| formula | symmetry | system | expt. | theory | remark | result |
|---|---|---|---|---|---|---|
| cubic TiCo$_{4}$Al | #216 | - | - | MACE-MPA-0 (machine-learned potential) | - | bulk modulus B 193 GPa |
| ZnIn2Se4 | I-4 | - | volume 26.60 Å³/atom (diffraction) | PBE+D3(BJ) | - | average volume per atom 26.6 Å^3/atom |
| trigonal Mo$_{2}$RuCo | #156 | - | - | LDA | doubtful: it includes the strain energy of another functional's geometry | heat of formation 0.22 eV per atom |
| gray antimony (Sb) | - | +0.75% (0001) biaxial strain | unstrained Sb (R-3m): volume 30.21 Å³/atom (299 K, diffraction) | LDA | - | average volume per atom 29.1 Å^3/atom |